DFT results

SiSSe in P3m1, trigonal, atomically thin sheet, 1 ML | DFT (LDA) (remark: doubtful) | electron affinity (EA) 5.30 eV
zirconium(IV) telluride (ZrTe₂) in P3̄m1, trigonal, atomically thin sheet, 1 ML | DFT (LDA) | mean density of states in a window of roughly ±0.2 eV centred on EF 0.328 states/eV per atom
SnZr₃S₈ in P3̄m1, trigonal, atomically thin sheet, 3-layer | optB86b-vdW (remark: doubtful) | work function 6.60 eV
SnPb₂S₃ in P3̄m1, trigonal, neutral V_Sn, supercell of 24 atoms | DFT-PBEsol | average outward breathing displacement of the defect's nearest neighbours 0.054 Å | largest host-atom relaxation distance 0.071 Å
VZr₂HfSe₈ in C2/m, monoclinic, atomically thin sheet, 2-layer | PBE+D3(BJ) | spin polarization around the Fermi energy 81.30 %
Ge₅Si₂C(112̄0) in P3m1, trigonal, 3.8 Å slab | DFT-PBEsol | IP 4.99 eV
ordered Ta₀.₅Nb₀.₅C in P1, triclinic | DFT-PBEsol | mean density of states in a window of roughly ±0.4 eV centred on EF 0.330 states/eV per atom
ordered GaTe₀.₅Se₀.₅(112̄0) in R3̄m, rhombohedral, 4.0 Å slab | PBE+D3(BJ) (remark: doubtful: it includes the strain energy of another functional's geometry) | surface formation energy 0.41 J/m^2
hexagonal rhodium monoboride | PET-OMat-S (machine-learned potential) | cell volume per atom 10.2 Å³/atom
SnPb₄Se₄Te in Cm, monoclinic, neutral V_Pb (site 1 of 4), 30-atom cell, chemical potentials of the pure elements | DFT-PBEsol | formation enthalpy 1.66 eV
TaNb5Fe7 in R3m | DFT-PBEsol | cell volume per atom 13.5 Å³/atom
HfTiSi2 in Pmn21 | DFT-PBE | mean density of states in a window of roughly ±0.2 eV centred on EF 0.267 states/eV per atom
ordered Ta₀.₂Nb₀.₈N in P6̄m2, hexagonal, neutral V_Ta, supercell of 40 atoms | DFT-PBE | mean density of states in a window of roughly ±0.4 eV centred on EF 0.222 states/eV per atom
Bi₂Ni₂TiMg in R3m, rhombohedral | DFT-PBE (remark: without LO-TO splitting) | highest-frequency Γ mode without LO–TO splitting 245 cm-1
CuAg(112̄0) in P3m1, trigonal, 6.9 Å slab | DFT-r2SCAN | work function 4.23 eV
Cs2PtC2 in P-3m1 | SevenNet-l3i5 (machine-learned potential) | cell volume per atom 30.2 Å³/atom [measured: volume = 28.71 Å³/atom (diffraction)]
scandium orthoaluminate (ScAlO₃) in C2/m, monoclinic, (001) facet, 17.3 Å slab | DFT-PBE | surface formation energy 1.50 J/m^2
Co₄SrBa₃O₁₂ in Pm, monoclinic, Fe_Co (site 1 of 4), 12.5% Fe doping | DFT-PBEsol | lattice constant a 4.736 Å | unit cell dimension b 5.554 Å | cell length c 9.564 Å | average distance from the dopant site to its 6 nearest neighbors 1.853 Å | change in cell volume per atom 0.179 %
Nb2CS2, sheet | DFT (LDA) | lattice constant a 3.222 Å | height difference Δz between the highest and lowest atoms 5.619 Å
matlockite (PbFCl), (100) facet, 10.0 Å slab | DFT (LDA) | IP 6.50 eV
trigonal tellurium(101̄1), 14.8 Å slab | PET-MAD-S 1.6 (machine-learned potential) | surface formation energy 0.49 J/m^2
SnPbI₆ in R3, rhombohedral, atomically thin sheet, 2-layer | HSE03 | IP 6.52 eV
Zr₂PbBaO₆ in P4/mmm, tetragonal | MACE-MPA-0+D3(BJ) (machine-learned potential) | cell volume per atom 14.9 Å³/atom
CSi₃ in P4̄m2, tetragonal | DFT-PBEsol | mean density of states in a window of roughly ±0.4 eV centred on EF 0.134 states/eV per atom